Computed values

| crystal | symmetry | case | functional | remark | E<sub>form</sub> [eV atom⁻¹] | lab value |
|---|---|---|---|---|---|---|
| Ba<sub>2</sub>Hf<sub>2</sub>Bi<sub>3</sub>Br<sub>3</sub> | P-6m2 | - | DFT-LDA | doubtful: it includes the strain energy of another functional's geometry | -1.0 | - |
| ordered Sc<sub>0.8</sub>In<sub>0.2</sub>N | I4/mmm | - | PET-OMAD-S (machine-learned potential) | - | -1.6 | - |
| PbGe<sub>5</sub> | P2<sub>1</sub> | - | WC | doubtful: it includes the strain energy of another functional's geometry | 0.2 | - |
| GaP | P6<sub>3</sub>/mmc | - | DFT (PBE) | - | 0.0 | GaP (F-43m): formation enthalpy -103.2 kJ/mol (298 K, tin solution calorimetry) |
| AuO2 | Cmcm | - | PBE+D3(BJ) | - | 0.2 | - |
| ordered W<sub>0.5</sub>Mo<sub>0.5</sub>S<sub>1.25</sub>Se<sub>0.75</sub> | - | 2D slab | PET-MAD-S 1.6 (machine-learned potential) | - | -0.9 | - |
| PbBi<sub>2</sub>SnO<sub>6</sub> | R3 | - | DFT (PBEsol) | doubtful: it includes the strain energy of another functional's geometry | -1.3 | - |
| Ga<sub>5</sub>AlN<sub>6</sub> | Cm | - | vdW-DF-C09 | - | -1.0 | - |
| GaGe<sub>2</sub>SbS<sub>5</sub> | P3m1 | - | rev-vdW-DF2 | - | -0.4 | - |
| Pb<sub>3</sub>GeSn<sub>2</sub> | P3m1 | - | DFT (PBEsol) | doubtful: it includes the strain energy of another functional's geometry | 0.2 | - |
| In<sub>6</sub>P<sub>3</sub>As<sub>2</sub>Sb | P1 | - | DFT (PBEsol) | doubtful: it relaxed to a cell whose proportions differ from the given one's by over 8% | -0.2 | - |
| inverse trirutile Cr2WO6 | P42/mnm | spins ferromagnetic | DFT (PBEsol) | - | -2.1 | - |